[DFT-r2SCAN] LiAgBi2O6 (space group #146): computed band gap = 0.00 eV
[HSE06@PBE] AlF3 (space group #221): computed band gap = 9.97 eV [observed: AlF3 (R-3c): band gap = 11.0 eV (approximate value)]
[HSE06@PBE] CdGeO3 (11-20) (space group #167), 7.9 Å film: computed band gap = 2.44 eV
[DFT-r2SCAN] cubic PdSe2 (010), 6.3 Å film (remark: doubtful: so small a gap may close between the k-points): computed band gap = 0.08 eV [observed: bulk PdSe2 (Pbca): band gap = 0.4 eV (thermal gap)]
[HSE06@PBE] AlInN2 (space group #115): computed band gap = 2.22 eV [observed: Al0.5In0.5N (alloy, wurtzite, P63mc): optical gap = 2.56 eV (film, sputtered on sapphire, degenerate n-type 10^20-10^21 cm-3, Burstein-Moss shifted)]
[DFT-HSE06] BiSbTe3 (space group #12), 2D slab, 1 layer: computed band gap = 1.17 eV
[HSEsol] zinc-blende HgTe (110), 4.7 Å film: computed band gap = 1.90 eV [observed: bulk HgTe (zincblende, F-43m): band gap = 0.0 eV (298 K, zero-gap, direct)]
[DFT (LDA)] Ba2ScTaO6 (space group P4/mmm): computed band gap = 0.93 eV [observed: Ba2ScTaO6 (Fm-3m): band gap = 4.66 eV (powder, diffuse reflectance)]
[DFT-r2SCAN] Hg, (001) film, about 8 Å thick, with In for the outermost Hg: computed band gap = 0.00 eV
[DFT-HSE06] PtS2 (space group #164), 2D slab, 2 layers: computed band gap = 1.39 eV [observed: PtS2 (1T layered, P-3m1): band gap = 1.03 eV (few layers, film, 3.8 nm, 77 K, STS)]
[HSE06@PBE] rhombohedral WS2, 2D slab, 4 layers: computed band gap = 1.51 eV [observed: WS2 (R3m): optical gap = 2.02 eV (film, 1 layer, photoluminescence band centre)]
[PBE0+D3(BJ)] Cd2Zn2S3Te (11-20) (space group #156), 10.1 Å film: computed band gap = 2.74 eV
[HSE06@PBE] MgCdZn2O4 (space group P3m1): computed band gap = 2.04 eV
[DFT-PBEsol] InGaAs2 (11-20) (space group #156), 10.5 Å film: computed band gap = 0.80 eV [observed: Ga0.5In0.5As (alloy, F-43m): band gap = 0.72 eV (polycrystal, 300 K, direct, n = 5e16 to 2.5e18 cm-3, photoconductivity)]
[DFT-PBE] TlBiSSe (space group C2/m), (100) surface, 22.6 Å film: computed band gap = 0.63 eV [observed: bulk TlBiSSe (trigonal layered, hexagonal setting, S/Se disordered, R-3m): band gap = 0.03 eV (2 K, infrared magneto-transmission)]
[HSE06@PBE] GaPSe4 (space group I-4), (100) surface, 9.0 Å film: computed band gap = 2.10 eV